According to DFT (PBEsol), Ga4Co3V (P4/mmm) has a lowest Γ-point phonon frequency excluding acoustic modes (imaginary reported as negative) of 93.30 cm⁻¹.
According to optB86b-vdW, FeInLa2O6 (R-3) (remark: not the ground state) has a maximum local spin moment of 3.962 Bohr magnetons.
At the hybrid DFT (HSE06) level, ordered CdS0.2Se0.2Te0.6 (R3m) (+1.6% uniaxial strain along [0001]) shows a calculated minimum vertical band gap of 0.912 eV, a strain energy per atom of 1.483 meV atom⁻¹ and an applied uniaxial stress (σ > 0 for tension) of 0.939 GPa.
According to DFT (PBEsol), PtRhRu4 (P-6m2) has an elastic constant C33 of 593.7 GPa, an elastic constant C44 of 112.8 GPa, an orientationally averaged unscreened plasma frequency of 7.101 eV, an in-plane Drude plasma frequency of 7.550 eV, a c-axis Drude plasma frequency of 6.105 eV and a product of resistivity and electron mean free path, averaged over directions of 5.321 10⁻¹⁶ Ω m².
At the DFT (r2SCAN) level, SnMnSr2O6 (I4/m) (on the lattice of Sr2TiSnO6) shows a magnetization M of 0.30 Bohr magnetons per atom.
According to DFT (r2SCAN), HfSe2Cl2 (P-1) has a calculated E_gap of 1.73 eV.
At the HSEsol level, PtSeBr2 (P2_1/m) shows a calculated E_gap of 1.89 eV.
At the GW (G₀W₀@r2SCAN) level, Li2PtO3 (C2/m) shows a calculated E_gap of 3.92 eV. Measurements on it find a band gap of 2.3 eV (UV-visible reflectance).
According to DFT (r2SCAN), ZrHf2CN2 (P3m1) (+3% uniaxial strain along [11-20]) has a D(E) averaged from about 0.2 eV below to about 0.2 eV above E_F of 0.259 states/eV per atom, a strain energy per atom of 13.77 meV atom⁻¹ and an applied uniaxial stress (σ > 0 for tension) of 12.00 GPa.
At the hybrid DFT (HSE06) level, TiGa4O8 (C2/m) shows a heat of formation of -2.25 eV/atom.
At the DFT (r2SCAN) level, MnTl2Cl5Br (I4mm) shows a directionally averaged hole effective mass (harmonic mean) of 1.176 m0 and a maximum local spin moment of 3.006 Bohr magnetons.
At the DFT (r2SCAN) level, HgSrKAs (F-43m) (remark: without LO-TO splitting) shows a maximum zone-center phonon frequency (no LO-TO splitting) of 147 cm⁻¹.
At the TPSSh level, orthorhombic copper germanate (-0.5% uniaxial strain along [010]) (remark: not the ground state) shows a magnetization M of 0.20 Bohr magnetons per atom.
According to DFT (PBEsol), ordered Ge0.8Sn0.2S0.2Se0.8 (R3m) (+2.25% uniaxial strain along [1-100], other dimensions held) has a strain energy per atom of 3.713 meV atom⁻¹ and an applied uniaxial stress (σ > 0 for tension) of 2.322 GPa.
At the DFT-LDA level, IrNb (P2_1/m) shows a D(E) averaged from about 0.2 eV below to about 0.2 eV above E_F of 0.698 states/eV per atom and an avg. Fermi velocity v_F of 4.704 10⁵ m/s.
At the MACE-MPA-0 (machine-learned potential) level, CdAc2O4 (I4/mmm) shows a volume per atom of 17.1 Å³/atom.
According to B1WC, ZnSrBaSb2 (Cmc2_1) has a calculated minimum vertical band gap of 1.040 eV.
At the LAK level, AgLaYAl (F-43m) shows a heat of formation of -0.34 eV/atom.
According to HSE06+D3, Lu2H2ClI3 (P3m1) has a calculated minimum vertical band gap of 4.264 eV.
At the vdW-DF2 level, TaP (I41md) (-1.6% biaxial strain in the (001) plane) shows a lowest Γ-point phonon frequency excluding acoustic modes (imaginary reported as negative) of 127.8 cm⁻¹.
At the r2SCAN+rVV10 level, SnRh5 (Cmmm) shows a volume per atom of 14.5 Å³/atom.
According to DFT (PBEsol), OsInO4 (P21/c) has a D(E) averaged from about 0.4 eV below to about 0.4 eV above E_F of 0.579 states/eV per atom, a spin polarisation near the Fermi level of -4.12 %, a VRH shear modulus G of 77.90 GPa, a Young's modulus (Voigt–Reuss–Hill average) of 206.4 GPa, a highest Gamma-point phonon wavenumber of the calculated cell of 705.8 cm⁻¹ and a maximum local spin moment of 0.229 Bohr magnetons.
According to SOGGA, In4AsPSb2 (I-4) (+2% uniaxial strain along [001]) has a volume per atom of 30.3 Å³/atom.
According to MEAM (force field), Pt3Al (Pm-3m) (-1.2% biaxial strain in the (001) plane) (remark: without LO-TO splitting) has a maximum zone-center phonon frequency (no LO-TO splitting) of 370 cm⁻¹.
According to MACE-MPA-0 (machine-learned potential), Al4WTi3 (C2) (remark: without LO-TO splitting) has a maximum zone-center phonon frequency (no LO-TO splitting) of 337 cm⁻¹.
According to hybrid DFT (HSE06), eta-Ti3N2 (R-3m) (at 20 GPa) has a calculated E_gap of 0.00 eV.
At the DFT (PBEsol) level, TlYSe2 (P6_3/mmc) (-2% biaxial strain in the (0001) plane) shows a lowest Γ-point phonon frequency excluding acoustic modes (imaginary reported as negative) of 36.50 cm⁻¹, a mean high-frequency relative permittivity of 8.952, a directionally averaged long-wavelength refractive index of 2.992 and a birefringence (n_e − n_o) of 0.208.
According to DFT (PBEsol), ordered Rb0.5Na0.5Mg0.25Zn0.75As (Fmm2) has a heat of formation of -0.45 eV/atom.
At the DFT (r2SCAN) level, CdLa2Si (Pmmm) (remark: doubtful) shows an avg. Fermi velocity v_F of 2.931 10⁵ m/s.
At the DFT (PBEsol) level, Cd2Hg2CaS5 (Imm2) shows a bulk elastic modulus of 56 GPa.
According to r2SCAN+D3(BJ), MgBa2Sb2 (Cmc2_1) has a heat of formation of -1.16 eV/atom.
At the hybrid DFT (HSE06) level, nickel disilicide (NiSi2) (P4/mmm) shows a heat of formation of -0.18 eV/atom. In the lab, NiSi2 (Fm-3m) shows a formation enthalpy of -94.2 kJ/mol (298 K).